## C28H18N2O2 (No. 14), at 4.5 GPa
rVV10 results
volume per atom: 7.9 Å³/atom
lab value: C28H18N2O2 (P21/c) at ambient pressure: volume = 9.75 Å³/atom (296 K, diffraction)

## C14H14Cl2N2OZn (No. 2)
rVV10 results
volume per atom: 10.6 Å³/atom
lab value: volume = 11.29 Å³/atom (293 K, diffraction)

## CuAl2-type Mo2B
PET-OMat-S (machine-learned potential) results
volume per atom: 12.2 Å³/atom
lab value: volume = 12.15 Å³/atom (diffraction)

## Hg5MgS2Te4 (No. 156), +1.2% biaxial strain in the (0001) plane
DFT-PBEsol results
volume per atom: 31.6 Å³/atom

## Ag2InGaTe4 (I-42m)
DFT-r2SCAN results
volume per atom: 32.3 Å³/atom

## In2Si2O7 (No. 11), +0.75% uniaxial strain along [100]
DFT-PBEsol results
volume per atom: 11.8 Å³/atom
lab value: unstrained In2Si2O7 (C2/m): volume = 11.89 Å³/atom (300 K, diffraction)

## Sn4CuPt3Ba2 (No. 115), +3% uniaxial strain along [001]
DFT-PBEsol results
volume per atom: 23.6 Å³/atom

## Al6Co (No. 166), spins alternating (11-20) planes
DFT-PBEsol results
volume per atom: 14.9 Å³/atom